delta′-niobium nitride in P6$_3$/mmc, uniaxially strained by +2.4% along [0001]; GGA-PBE; calculated energy band gap 0.00 eV [lab value: unstrained NbN (Fm-3m): band gap 0 eV (a metal, no gap)]
perovskite NaSbO3 in Pnma, started as Pnma; r²SCAN; volume per atom 11.3 Å3/atom [lab value: volume 11.21 Å³/atom (diffraction)]
In$_8$P$_7$As in R3; GFN1-xTB (tight binding); volume per atom 23.8 Å3/atom
lithium vanadium oxide Li$_2$V$_6$O$_{13}$ in C2/m; r²SCAN; magnetization M 0.29 Bohr magnetons per atom
MoWSe$_3$Te in P3m1, under biaxial strain of -2.4% in the (0001) plane; DFT-LDA; orientationally averaged effective hole mass (harmonic average) 1.964 m₀
indium gallium aluminum nitride InGaAlN$_3$ in Imm2; MACE-MPA-0 (machine-learned potential); volume per atom 10.5 Å3/atom
LuTaO4 in I-4m2; LAK; calculated energy band gap 3.27 eV
Cu2GaAlO4 in Pnnm, -3% biaxial strain in the (001) plane; HSEsol; calculated direct gap E$_g$,dir 3.333 eV
AgKSiF$_6$ in F-43m; PET-MAD-S 1.6 (machine-learned potential); volume per atom 15.4 Å3/atom
indium gallium nitride InGaN$_2$ in P3m1; WC (remark: doubtful: the gap is so narrow that the bands may be inverted); conduction-band effective mass 0.04 m₀
silver titanium fluoride Ag$_5$Ti$_2$F$_{13}$ in C2/m; GGA-PBE (remark: doubtful); orientationally averaged effective hole mass (harmonic average) 4.563 m₀
PbTiCSn in P3m1; GGA-PBE; calculated energy band gap 0.00 eV
tungsten iron cobalt phosphide WFeCo$_2$P$_2$ in Pmc2$_1$; GGA-PBE; a-axis length 3.597 Å; lattice parameter b 6.663 Å; cell parameter along the c axis 5.830 Å; mass per unit volume 9.969 g/cm^3; ⟨d$_{NN}$⟩ 2.235 Å; shortest Co–neighbor distance in the first coordination shell 2.144 Å
LiPSe2 in Cc, +1.6% biaxial strain in the (100) plane; HSE06@PBE; calculated energy band gap 1.75 eV
WSi$_3$O$_8$ in C2, uniaxially strained by +1% along [001]; GGA-PBEsol; a-axis length 7.897 Å; lattice parameter b 6.225 Å; cell parameter along the c axis 8.063 Å; mass per unit volume 3.320 g/cm^3; ⟨d$_{NN}$⟩ 1.644 Å; shortest W–neighbor distance in the first coordination shell 1.868 Å
Zr$_3$Si$_3$N$_8$ in R3; GGA-PBEsol; bulk modulus B$_0$ 159 GPa
PbSiC$_2$ in R3m, under biaxial strain of -2% in the (0001) plane; GGA-PBE; conduction-band effective mass 0.26 m₀
SnSi$_5$C$_6$ in Cm; GFN1-xTB (tight binding); bulk modulus B$_0$ 195 GPa
natrite (sodium carbonate), under biaxial strain of +0.75% in the (001) plane; PBE0@PBE; calculated direct gap E$_g$,dir 6.473 eV
NbCrAs$_2$Cl$_2$ in P2/m; HSE; largest single-site spin moment (m$_{max}$) 2.524 μ_B
hafnium tungsten silicide HfW$_3$Si$_4$ in Pmm2; PET-OMAD-S (machine-learned potential); volume per atom 15.3 Å3/atom
MoHfCN in P3m1; revPBE; electronic density of states near the Fermi level (within about 0.2 eV) 0.358 states/eV per atom; average Fermi velocity 3.558 10⁵ m/s
Co-Pd compound CoPd in Pm-3m, at the lattice parameters of CoFe; GGA-PBE; magnetization M 1.08 Bohr magnetons per atom [lab value: unstrained CoPd (Fm-3m): saturation moment per atom 1.16 μB (extrapolated to 0 K and infinite field, magnetic induction)]
10H-zinc sulfide, uniaxially strained by -3% along [1-100]; GGA-PBEsol; a-axis length 3.714 Å; cell parameter along the c axis 31.10 Å; mass per unit volume 4.264 g/cm^3; ⟨d$_{NN}$⟩ 2.302 Å; shortest S–neighbor distance in the first coordination shell 2.302 Å; maximum first-shell bond length around sulfur 2.319 Å [lab value: unstrained ZnS (phase not stated): density 4.1 g/cm³; unstrained ZnS (wurtzite 10H, P63mc): a = 3.824, c = 31.2 Å]
titanium molybdenum nitride Ti$_2$MoN$_3$ in Immm, pressure: 12 GPa; r²SCAN; a-axis length 2.948 Å; lattice parameter b 4.216 Å; cell parameter along the c axis 9.041 Å; mass per unit volume 6.906 g/cm^3; ⟨d$_{NN}$⟩ 2.077 Å
TaAsO in P2$_1$/c; MACE-MPA-0 (machine-learned potential); lowest Γ-point phonon frequency excluding acoustic modes (imaginary reported as negative) 13.60 1/cm
orthorhombic lead chloride, under biaxial strain of +4.5% in the (001) plane; r²SCAN; volume per atom 27.9 Å3/atom [lab value: unstrained PbCl2 (Pnma): volume 25.91 Å³/atom (diffraction)]
zirconium aluminum nitride Zr$_2$AlN in P6$_3$/mmc; PET-MAD-S 1.6 (machine-learned potential); volume per atom 16.4 Å3/atom
Fe$_2$Zr$_5$B$_2$C$_5$ in Cmmm; GGA-PBE; a-axis length 7.628 Å; lattice parameter b 13.25 Å; cell parameter along the c axis 3.335 Å
ZrPCl in P3m1; HSE; calculated direct gap E$_g$,dir 2.653 eV
barium calcium titanium oxide BaCaTi$_2$O$_6$ in P4/mmm; PET-MAD-S 1.6 (machine-learned potential); volume per atom 12.1 Å3/atom
Ba2HfNbO6 in P4/mmm, +6.75% shear strain between [001] and [110]; GGA-PBE; electronic density of states near the Fermi level (within about 0.2 eV) 0.222 states/eV per atom